Simulation summary

[DFT-PBEsol] rhombohedral CuIn₄Sb₄S (R3m, no. 160), in the CdIn₄Sb₄S lattice: electronic density of states near the Fermi level (within about 0.2 eV) = 0.540 states/eV per atom
[DFT-r2SCAN] rhombohedral Ru₃NiSi₄ (R3, no. 146): electronic density of states near the Fermi level (within about 0.2 eV) = 0.616 states/eV per atom
[DFT (LDA)] rutile-type ruthenium dioxide: electronic density of states near the Fermi level (within about 0.2 eV) = 0.572 states/eV per atom
[HSE03] cubic Pd₃In (Pm-3m, no. 221), -0.8% [111] uniaxial strain: electronic density of states near the Fermi level (within about 0.2 eV) = 0.512 states/eV per atom, average vF = 5.395 10⁵ m/s
[DFT-PBEsol] tetragonal Y₂CoNi₄Si₃ (P-4m2, no. 115): electronic density of states near the Fermi level (within about 0.2 eV) = 0.826 states/eV per atom, spin polarization near the Fermi level = -21.04 %, maximum local spin moment = 1.495 Bohr magnetons
[rSCAN] orthorhombic YAg₃Al₂ (Cmmm, no. 65): electronic density of states near the Fermi level (within about 0.2 eV) = 0.382 states/eV per atom
[DFT-r2SCAN] tetragonal Co₅PtCu (I4mm, no. 107): electronic density of states near the Fermi level (within about 0.2 eV) = 0.683 states/eV per atom, spin polarization near the Fermi level = -57.43 %, maximum local spin moment = 2.064 Bohr magnetons
[PBEsol+SOC] hexagonal GdZn₅ (P6/mmm, no. 191): electronic density of states near the Fermi level (within about 0.2 eV) = 0.452 states/eV per atom, maximum local spin moment = 6.749 Bohr magnetons, highest atom-resolved orbital moment mL in absolute value = 0.107 Bohr magnetons
[DFT-PBEsol] rhombohedral MnCr₂SiSe₆ (R3, no. 146): electronic density of states near the Fermi level (within about 0.2 eV) = 0.408 states/eV per atom, spin polarization near the Fermi level = 49.67 %, maximum local spin moment = 3.489 Bohr magnetons
[DFT (LDA)] tetragonal Zr₆RuRh (I4/mmm, no. 139): electronic density of states near the Fermi level (within about 0.2 eV) = 1.033 states/eV per atom
[WC] tetragonal ordered FeSn₀.₅Si₀.₅ (P4/mmm, no. 123): electronic density of states near the Fermi level (within about 0.2 eV) = 0.538 states/eV per atom, average vF = 2.673 10⁵ m/s
[BEEF-vdW] monoclinic PtPd₂Ni₆ (C2/m, no. 12): electronic density of states near the Fermi level (within about 0.2 eV) = 1.538 states/eV per atom, spin polarization near the Fermi level = -75.61 %, maximum local spin moment = 0.734 Bohr magnetons
[r2SCAN+D3(BJ)] monoclinic TiTeSe₂ (Pm, no. 6) (remark: doubtful: the average over energy may be far from the value at the Fermi level itself, and can even change the other way): electronic density of states near the Fermi level (within about 0.2 eV) = 0.166 states/eV per atom
[TPSS] monoclinic Ba₃TaO₆ (C2/m, no. 12): electronic density of states near the Fermi level (within about 0.2 eV) = 1.122 states/eV per atom
[revTPSS] C40 titanium disilicide, +1.5% [1-100] uniaxial strain: electronic density of states near the Fermi level (within about 0.2 eV) = 0.400 states/eV per atom
[r2SCAN-L] C15 NbCo₂: electronic density of states near the Fermi level (within about 0.2 eV) = 1.603 states/eV per atom
[DFT-HSE06] trigonal InAl₂N₂P (P3m1, no. 156): electronic density of states near the Fermi level (within about 0.2 eV) = 0.035 states/eV per atom
[DFT-r2SCAN] Hf3Te2 (I4/mmm), +2.25% uniaxial strain along [100]: electronic density of states near the Fermi level (within about 0.2 eV) = 0.400 states/eV per atom
[DFT (LDA)] cubic AlNb₂Mo (Fm-3m, no. 225): electronic density of states near the Fermi level (within about 0.2 eV) = 1.044 states/eV per atom, average vF = 3.204 10⁵ m/s, relative energy vs. the Immm polymorph = 65.23 meV/atom
[DFT (LDA)] tetragonal MgY₂Ni₄Si₃ (P-4m2, no. 115): electronic density of states near the Fermi level (within about 0.2 eV) = 0.660 states/eV per atom
[DFT-HSE06] UAl2 (Fd-3m), +2% uniaxial strain along [001]: electronic density of states near the Fermi level (within about 0.2 eV) = 0.327 states/eV per atom, spin polarization near the Fermi level = -18.46 %, maximum local spin moment = 2.534 Bohr magnetons
[DFT-PBEsol] V3Cr3RhGa (R3), on the lattice of V3Mo3RhGa: electronic density of states near the Fermi level (within about 0.2 eV) = 1.187 states/eV per atom, spin polarization near the Fermi level = 1.19 %, maximum local spin moment = 1.134 Bohr magnetons
[DFT-PBEsol] FeSi-type chromium monosilicide, (111)-plane biaxial strain: +3% (remark: doubtful: the average over energy may be far from the value at the Fermi level itself, and can even change the other way): electronic density of states near the Fermi level (within about 0.2 eV) = 1.117 states/eV per atom
[DFT (LDA)] cubic NpCo₂ (Fd-3m, no. 227): electronic density of states near the Fermi level (within about 0.2 eV) = 1.951 states/eV per atom, spin polarization near the Fermi level = 43.67 %, maximum local spin moment = 1.747 Bohr magnetons; vs experiment: ordered moment = 0.5 μB (powder, for Np, 5 K, polarized neutron diffraction at 60 kOe)
[HSE03] orthorhombic BaNiPb₂ (Cmcm, no. 63), +0.5% [100] uniaxial strain: electronic density of states near the Fermi level (within about 0.2 eV) = 0.548 states/eV per atom, E(ε) − E(0) = 0.129 meV/atom, tension-positive uniaxial stress = 0.258 GPa
[DFT-r2SCAN] cubic NaAu₃MnTe₄ (P-43m, no. 215) (remark: doubtful): electronic density of states near the Fermi level (within about 0.2 eV) = 0.448 states/eV per atom
[LAK] rhombohedral In₃GaNAs₃ (R3m, no. 160): electronic density of states near the Fermi level (within about 0.2 eV) = 0.106 states/eV per atom
[DFT-PBEsol] LiMnAs (P4/nmm) (remark: not the ground state): electronic density of states near the Fermi level (within about 0.2 eV) = 0.480 states/eV per atom, spin polarization near the Fermi level = -52.62 %, maximum local spin moment = 2.694 Bohr magnetons, MAE (positive for easy axis) = -0.119 meV/atom, uniaxial magnetocrystalline anisotropy constant Ku (positive for easy axis) = -1.434 MJ/m³, atomic orbital magnetic moment (most magnetic element) = 0.022 Bohr magnetons; vs experiment: LiMnAs (tetragonal, antiferromagnetic, P4/nmm): ordered moment = 3.72 μB (for Mn, 1.6 K, neutron powder diffraction)
[vdW-DF3-opt2] Pb2GeHgTe4 (Cmmm): electronic density of states near the Fermi level (within about 0.2 eV) = 0.369 states/eV per atom
[DFT-PBEsol] BaAu2Al2 (I4/mmm), at 0.5 GPa: electronic density of states near the Fermi level (within about 0.2 eV) = 0.660 states/eV per atom, H − H(P4/nmm) = 70.83 meV/atom
[optB86b-vdW] tetragonal RhSn₂ (I4/mcm, no. 140), (110)-plane biaxial strain: +1%: electronic density of states near the Fermi level (within about 0.2 eV) = 0.415 states/eV per atom
[r2SCAN+rVV10] orthorhombic FeCo₃Ge (Cmcm, no. 63), under 2 GPa pressure: electronic density of states near the Fermi level (within about 0.2 eV) = 0.531 states/eV per atom, spin polarization near the Fermi level = -37.93 %, maximum local spin moment = 3.026 Bohr magnetons